Calculated properties

Calculations on rock-salt HfC in Fm-3m with PET-OMAD-S (machine-learned potential) (remark: without LO-TO splitting) yield a highest phonon wavenumber at q = 0 (without LO–TO splitting) of 400 cm⁻¹. In experiments on CuInO2 (R-3m), the highest zone-centre phonon is 678 cm⁻¹ (3-layer polytype, powder, Raman). Calculations on 3R-CuInO$_2$ with PBEsol (remark: without LO-TO splitting) yield a highest phonon wavenumber at q = 0 (without LO–TO splitting) of 658 cm⁻¹. With r2SCAN, we obtain for L12 Ag$_3$In (remark: without LO-TO splitting) a highest phonon wavenumber at q = 0 (without LO–TO splitting) of 147 cm⁻¹. Calculations on hexagonal close-packed Ti ((0001) biaxial strain, ε = -1.6%) with GFN1-xTB (tight binding) (remark: without LO-TO splitting) yield a highest phonon wavenumber at q = 0 (without LO–TO splitting) of 303 cm⁻¹. With PBEsol, we obtain for ordered AlAs$_{0.5}$Sb$_{0.5}$ in P-4m2, No. 115 (at 2 gigapascals) (remark: without LO-TO splitting) a highest phonon wavenumber at q = 0 (without LO–TO splitting) of 366 cm⁻¹. With PBEsol, we obtain for Hf2ZrC3 in P-3m1 (remark: without LO-TO splitting) a highest phonon wavenumber at q = 0 (without LO–TO splitting) of 666 cm⁻¹. Calculations on Ti$_3$W$_3$Al$_2$ in R32, No. 155 with PET-OMat-S (machine-learned potential) (remark: without LO-TO splitting) yield a highest phonon wavenumber at q = 0 (without LO–TO splitting) of 312 cm⁻¹. In the lab, BaNi2As2 (I4/mmm) shows a highest zone-centre phonon of 235.2 cm⁻¹ (tetragonal ThCr2Si2-type, single crystal, 300 K, polarised Raman scattering). Calculations on tetragonal BaNi2As2 in I4/mmm with PBEsol (remark: without LO-TO splitting) yield a highest phonon wavenumber at q = 0 (without LO–TO splitting) of 250 cm⁻¹.